Calculated properties

formula; system; theory; calculated band gap [eV]; measured
monoclinic disilver carbonate; +1% strain applied along the [001] axis; GW (G0W0 from HSE06); 2.8; Ag2CO3 (P21/m): optical gap 2.36 eV (from a Tauc plot for an indirect gap, at an unstated temperature, by diffuse reflectance, on a powder)